Computed values

Q: What does r2SCAN+rVV10 give for francium calcium iodide (Fr2Ca3I8) in #12?
A: The V/N is 50 Å³ per atom.

Task: estimate the r2SCAN meta-GGA result for gadolinium copper antimonide (GdCuSb2) in #129.
Answer: net spin moment 0.0 Bohr magnetons per atom

Q: What does r2SCAN meta-GGA give for titanium cobalt arsenide (Ti5CoAs2) in #140?
A: The formation enthalpy is -0.7 eV atom⁻¹.

Task: estimate the r2SCAN meta-GGA result for zirconium phosphide (Zr3P2) in #62.
Answer: unscreened plasma energy of the conduction electrons 2.25 eV, unscreened plasma energy (minimum over polarisation directions) 1.88 eV, lowest-energy plasmon 18.56 eV, solar absorptance of an opaque sample 47 %, light transmittance τv of a 10 nm layer 30 % and hyperbolic bandwidth 0.00 eV

Q: What does r2SCAN+rVV10 give for Cs2 I6 Po1 in #225?
A: The Cs 5p PDOS per atom integrated over occupied states is 6.0, the mean energy of the filled cesium 5p states measured from the valence band edge is -7.41 eV, the Po 6p PDOS per atom integrated over occupied states is 3.1, the I 5p PDOS per atom integrated over occupied states is 5.4 and the mean energy of the filled iodine 5p states measured from the valence band edge is -1.19 eV.

Task: estimate the r2SCAN meta-GGA result for cesium zinc fluoride (CsZn3F9) in #191.
Answer: magnitude of e²qQ/h at the Zn site 4.45 MHz and maximum zinc nuclear quadrupole resonance (NQR) frequency 1.28 MHz

Q: What does r2SCAN meta-GGA give for the Pt-Cu-Sn compound PtCu2Sn4 in #166?
A: The avg. Bader charge (Pt) is -1.14 e, the avg. Bader charge (Cu) is -0.20 e and the avg. Bader charge (Sn) is 0.38 e.

Task: estimate the r2SCAN+rVV10 result for C13H13N3O4 in #7.
Answer: density-of-states mass of conduction electrons 7.8 m_0, electron effective density of states (Nc) at 300 K 5.4e+20 cm⁻³, energy separation between the two lowest conduction bands 0.00 eV, hole effective mass mh* 31 m_0, m*_DOS,h 18 m_0 and effective valence band density of states (300 K) 1.9e+21 cm⁻³

Task: estimate the r2SCAN meta-GGA result for the Ti-Ta-Mo compound Ti4Ta2Mo in #2.
Answer: Fermi-level DOS projected onto Ti 3d orbitals (per eV per Ti atom) 1.31, Fermi-level DOS projected onto Ta 5d orbitals (per eV per Ta atom) 0.87 and Fermi-level DOS projected onto Mo 4d orbitals (per eV per Mo atom) 0.50

Q: What does r2SCAN+rVV10 give for Cr1 I1 S1 in #59?
A: The Cr 3d PDOS per atom integrated over occupied states is 4.7, the mean energy of the filled chromium 3d states measured from the valence band edge is -2.34 eV, the S 3p PDOS per atom integrated over occupied states is 4.7, the mean energy of the filled sulfur 3p states measured from the valence band edge is -3.36 eV, the I 5p PDOS per atom integrated over occupied states is 5.3 and the mean energy of the filled iodine 5p states measured from the valence band edge is -2.22 eV.

Q: What does r2SCAN meta-GGA give for thorium rhodium boride (ThRh4B4) in #137?
A: The product of resistivity and electron mean free path along the least favourable axis is 28.3 ×10⁻¹⁶ Ω m².

Q: What does r2SCAN meta-GGA give for the Zr-Co-Ga compound ZrCo6Ga6 in #71?
A: The net spin moment is 0.0 Bohr magnetons per atom.

Q: What does r2SCAN meta-GGA give for the Mg-Zr-Bi compound Mg14ZrBi in #38?
A: The formation enthalpy is 0.0 eV atom⁻¹.

Q: What does r2SCAN meta-GGA give for the Ir-Mn-Ga compound Ir2MnGa in #123?
A: The Fermi-level DOS projected onto Ir 5d orbitals (per eV per Ir atom) is 0.44, the Fermi-level DOS projected onto Mn 3d orbitals (per eV per Mn atom) is 0.45, the Fermi-level DOS projected onto Ga 4s orbitals (per eV per Ga atom) is 0.033 and the Fermi-level DOS projected onto Ga 4p orbitals (per eV per Ga atom) is 0.065.

Q: What does r2SCAN meta-GGA give for SiO2 in R-3?
A: The density-of-states mass of conduction electrons is 0.61 m_0, the electron effective density of states (Nc) at 300 K is 1.2e+19 cm⁻³, the energy separation between the two lowest conduction bands is 3.03 eV, the hole effective mass mh* is 8.7 m_0, the m*_DOS,h is 9.4 m_0 and the effective valence band density of states (300 K) is 7.2e+20 cm⁻³.

Task: estimate the r2SCAN meta-GGA result for beta-Na2U2O7.
Answer: splitting of the top two valence bands 0.21 eV

Q: What does r2SCAN+rVV10 give for rubidium gold telluride (RbAuTe) in #51?
A: The Rb 4p PDOS per atom integrated over occupied states is 6.0, the mean energy of the filled rubidium 4p states measured from the valence band edge is -11.49 eV, the Au 5d PDOS per atom integrated over occupied states is 9.8, the mean energy of the filled gold 5d states measured from the valence band edge is -3.88 eV, the Te 5s PDOS per atom integrated over occupied states is 1.8 and the mean energy of the filled tellurium 5s states measured from the valence band edge is -10.91 eV.

Q: What does r2SCAN meta-GGA give for ZrTi2NiPd3As4 in Pm?
A: The Pd 4d PDOS per atom integrated over occupied states is 9.2, the EF-referenced center of mass of the occupied Pd 4d partial DOS is -3.72 eV, the As 4s PDOS per atom integrated over occupied states is 1.6, the EF-referenced center of mass of the occupied As 4s partial DOS is -12.06 eV, the As 4p PDOS per atom integrated over occupied states is 3.8 and the EF-referenced center of mass of the occupied As 4p partial DOS is -4.17 eV.

Q: What does r2SCAN meta-GGA give for MgPd5Cu2 in I4/mmm?
A: The real part of the dielectric constant at a wavelength of 633 nm is -9.3 and the imaginary part of the dielectric function at 633 nm is 15.

Q: What does r2SCAN meta-GGA give for Nb7W in I4/mmm?
A: The hyperbolic bandwidth is 0.00 eV and the mean imaginary dielectric constant ε₂ due to interband transitions at wavelengths of 800 to 2500 nm is 15.

Q: What does r2SCAN meta-GGA give for Ni6CuZn in P-6m2?
A: The small-sphere absorption in water over the 400–700 nm range is 18 μm²/μm³ and the small-sphere absorption in water over the 700–1350 nm range is 3.8 μm²/μm³.

Q: What does r2SCAN meta-GGA give for potassium scandium chromium sulfide (K2ScCrS4) in #10?
A: The ⟨μ_spin(Cr)⟩ including induced moments is 3 Bohr magnetons.

Task: estimate the r2SCAN meta-GGA result for the Ca-Mg-Al compound Ca4MgAl3 in #57.
Answer: bare plasma frequency ωpl 1.77 eV, root-mean-square Fermi velocity 3.08 ×10⁵ m/s, figure of merit ρ0λ 54.4 ×10⁻¹⁶ Ω m², ωp,min 0.82 eV, Drude plasma energy (maximum over directions) 2.21 eV and figure of merit ρλ along the optimal transport axis 37.7 ×10⁻¹⁶ Ω m²

Experiment gives CdC10N2H8Br2 (Cmmm) a volume of 12.62 Å³/atom (293 K, diffraction).
Task: estimate the r2SCAN+rVV10 result for CdC10N2H8Br2 in #65.
Answer: V/N 12 Å³ per atom

Q: What does r2SCAN+U give for Mn1 O5 S1 in #62?
A: The E above hull is 118 meV atom⁻¹ and the density ρ is 3.65 g/cm^3.

Task: estimate the r2SCAN meta-GGA result for the Ti-Ga compound TiGa2 in #65.
Answer: formation enthalpy -0.5 eV atom⁻¹

Task: estimate the r2SCAN meta-GGA result for cerium chromium boride (CeCrB4) in #55.
Answer: Fermi-level DOS projected onto Ce 5d orbitals (per eV per Ce atom) 0.41, Fermi-level DOS projected onto Ce 4f orbitals (per eV per Ce atom) 1.84, Fermi-level DOS projected onto Cr 3d orbitals (per eV per Cr atom) 1.02 and Fermi-level DOS projected onto B 2p orbitals (per eV per B atom) 0.097

Task: estimate the r2SCAN+rVV10 result for ordered W0.5Mo0.5SeS in #187.
Answer: hole eff. mass (ab plane) 0.71 m_0 and mh* (∥ c) 1.1 m_0

Q: What does r2SCAN meta-GGA give for vanadium ruthenium nitride (V2RuN) in #194?
A: The unscreened plasma energy of the conduction electrons is 4.55 eV, the unscreened plasma energy (minimum over polarisation directions) is 4.21 eV, the lowest-energy plasmon is 12.13 eV, the plasmonic FOM (−Re ε/Im ε) at 633 nm is 0.04, the solar absorptance of an opaque sample is 32 % and the light transmittance τv of a 10 nm layer is 9 %.

Task: estimate the r2SCAN meta-GGA result for β-Cu2V2O7 in #15.
Answer: hole effective mass at 7° from the normal to the bc plane 8.8 m_0, effective mass of holes in the b direction 14 m_0 and hole mass 7° off the c-axis 15 m_0

Task: estimate the r2SCAN+rVV10 result for UAs2O6 in C2/m.
Answer: theoretical min. direct gap 1.78 eV and theoretical band-gap energy (incl. SOC) 1.59 eV

Task: estimate the HSE06 hybrid DFT result for Cl4 F1 Ta1 in #82.
Answer: theoretical band gap 4.3 eV